Simulation summary

Formula & Space group & System & experiment & Theory & Remark & Result \\
\hline
alpha-aluminum(III) oxide & R$\bar{3}$c & Sb$_{\mathrm{Al}}$ defect & - & HSE06 & - & E(2+/0) - E$_{VBM}$ 4.20 eV; E$_{CBM}$ - E(2+/0) 3.89 eV; acceptor ionization energy (0/1-) 6.84 eV; E$_{CBM}$ - E(0/1-) 1.26 eV; E(1-/2-) - E$_{VBM}$ 6.98 eV; E$_{CBM}$ - E(1-/2-) 1.12 eV \\
Se6 Sn2 Te1 (20$\bar{1}$) surface & C2/m & 3 Se termination above Sn$_2$Te, from the bulk band edges & - & r²SCAN+rVV10 & - & electron affinity (EA) 5.32 eV \\
MgBeSn2P4 & I-4 & (110) surface, ending in P over MgSn, from the bulk band edges & - & r2SCAN & - & electron affinity (EA) 3.75 eV \\
CuGa2AsSe2 & I-4m2 & Mg on Cu's site & - & HSE06 & - & E(1+/0) - E$_{VBM}$ 0.89 eV; donor ionization energy (1+/0) 0.00 eV \\
cupric perrhenate & P$\bar{1}$ & - & CuRe2O8 (C2/m): saturation moment per atom = 0.09091 μB (powder, 2 K, VSM M-H curve to 9 T) & r²SCAN+rVV10 & - & net magnetic moment μ 0.09 Bohr magnetons per atom \\
Ba1 O3 Sr2 (103) surface & Immm & Ba1 O3 Sr2 termination above Ba1 O3 Sr2, from the bulk band edges & - & r2SCAN & - & electron affinity (EA) 0.48 eV \\
Cd1 Mg1 P4 Si2 & I$\bar{4}$ & Si$_{\mathrm{Mg}}$ defect & - & r²SCAN with HSE06 band edges & - & luminescence band width at room temperature for capture of a hole by the defect with charge +1 0.34 eV \\
N1 O1 Se2 Tb3 & C2/m & O$_{\mathrm{Se}}$ defect, on the 4i (0.21, 0, 0.15) site & - & r²SCAN with HSE06 band edges & - & number of unpaired electrons per defect of charge +1 1; number of unpaired electrons per defect of charge 0 0.00 \\
thallium bismuth disulfide & R$\bar{3}$m & S$_{\mathrm{Bi}}$ defect & - & r²SCAN+rVV10 with HSE06 band edges & - & luminescence band width at room temperature for capture of an electron by the defect with charge 0 0.28 eV \\
Ge1 Nd2 O5 & P2$_1$/c & Va$_{\mathrm{Ge}}^{0}$ defect, Ge-rich conditions & - & r2SCAN & - & change in total magnetic moment excluding 4f moments 0.0 μB \\
yttrium(III) fluoride & Pnma & interstitial Zn (Zn$_{\mathrm{i}}$) diffusion, orthorhombic, +2 charge state & - & HSE06 & - & migration barrier height along [0 1 0] 1.43 eV \\
Y3IrO6 & R-3 & Y vacancy, in the growth that favours it most & - & r²SCAN with HSE06 band edges & further charges may be stable & formation energy for E$_F$ in the middle of the band gap -0.55 eV \\
AgIn3P2Te2 & P-4m2 & P on Te's site & - & r²SCAN+rVV10 with HSE06 band edges & - & acceptor ionization energy (0/1-) 0.63 eV; E$_{CBM}$ - E(0/1-) 0.09 eV \\
Cu1 F7 Ru1 (101) surface & Imma & F termination above Cu, from the bulk band edges & - & r2SCAN & - & electron affinity (EA) 7.75 eV \\
rhombohedral lanthanum cobalt manganese oxide (11$\bar{2}$0) surface & - & O termination above O and O, from the bulk band edges & - & r²SCAN+U & - & VBM depth below vacuum 5.70 eV \\
B1 O9 Tb3 W1 & P6$_3$ & N$_{\mathrm{O}}$ defect, crystallographic site 6c, frac. coords. [0.13, 0.62, 0.22] & - & r²SCAN with HSE06 band edges & - & number of unpaired electrons per defect of charge +3 0.00; number of unpaired electrons per defect of charge +2 1; number of unpaired electrons per defect of charge +1 0.00; number of unpaired electrons per defect of charge 0 1; number of unpaired electrons per defect of charge -1 0.00 \\
F2 Ni1 Pt1 (0001) surface & R$\bar{3}$m & Pt termination above F & - & r²SCAN+rVV10 & - & E$_{vac}$ − E$_F$ 6.78 eV \\
Mo3 V1 Zr2 (10$\bar{1}$1) surface & R$\bar{3}$m & VMo$_2$ termination above Zr & - & r2SCAN & - & E$_{vac}$ − E$_F$ 4.49 eV \\
iridium(IV) oxide & P4$_2$/mnm & dilute Sc$_{\mathrm{Ir}}$ defect & - & r2SCAN & with a chemical potential of -0.65 eV for the replaced atom & E$_{sol}$ relative to the pure solute element -7.35 eV \\
β-HgS & F-43m & In on Hg's site & - & HSE06 & - & E(1+/0) - E$_{VBM}$ 0.39 eV; donor ionization energy (1+/0) 0.00 eV \\
FeVO4·H2O & P-1 & (010) surface, ending in H (out of OH) over O, H, O (out of OH) and Fe, from the bulk band edges & - & HSE06 & - & VBM depth below vacuum 7.77 eV \\
Cl3 O10 Se2 Tb5 & C2/m & interstitial Cl (Cl$_{\mathrm{i}}$) diffusion, ion charge: -1, path: the easiest & - & HSE06 on a learned potential's paths & - & diffusion energy barrier 0.70 eV \\
Hf2 N3 Y1 (10$\bar{1}$2) surface & P$\bar{3}$m1 & Hf2 N3 Y1 termination above Hf2 N3 Y1 & - & r2SCAN & - & E$_{vac}$ − E$_F$ 1.77 eV \\
As2Se2S & C2/m & (100) surface, ending in Se over As & - & r²SCAN+rVV10 & - & average surface stress (f$_{xx}$ + f$_{yy}$)/2 (positive in tension) 0.1 N/m \\
Mo3 N2 & R$\bar{3}$m & interstitial N (N$_{\mathrm{i}}$) diffusion, path: the easiest & - & r²SCAN on a learned potential's paths & - & diffusion energy barrier 2.93 eV \\
K2LiGaF6 & Fm-3m & Ga vacancy & - & r²SCAN with HSE06 band edges & further charges may be stable & number of unpaired electrons per defect of charge +1 4; number of unpaired electrons per defect of charge 0 3; number of unpaired electrons per defect of charge -2 1; number of unpaired electrons per defect of charge -3 0.00 \\
Fe1 Ge3 Pr1 & I4mm & Fe–Ge antisite pair, charge: 0 & - & r2SCAN & - & energy required to interchange two atoms on nearby lattice sites 1.49 eV \\
Ag1 Se2 Y1 (110) surface & P$\bar{4}$2$_1$m & a half layer of Ag termination above Se & - & r2SCAN & - & outward relaxation of surface Ag atoms relative to the slab center -0.94 angstrom \\
As4 Mg2 Si1 Sn1 & I$\bar{4}$ & O$_{\mathrm{As}}$ defect & - & r²SCAN+rVV10 with HSE06 band edges & - & number of unpaired electrons per defect of charge +1 0.00; number of unpaired electrons per defect of charge 0 1; number of unpaired electrons per defect of charge -1 0.00 \\
SrGa$_{1.5}$Al$_{2.5}$O$_7$ & C2/c & statistically disordered mixed crystal & - & HSE06 & - & computed VBM–CBM gap 5.02 eV \\
At2 Pb1 & R$\bar{3}$m & - & - & HSE06 & - & computed single-layer band gap 2.66 eV \\
As4 Be1 Mg1 Sn2 & I$\bar{4}$ & Va$_{\mathrm{Be}}$ defect & - & r²SCAN+rVV10 with HSE06 band edges & - & ZPL energy for electron capture by the 0 charge state 0.66 eV; lattice relaxation energy for electron capture by the 0 charge state 0.83 eV \\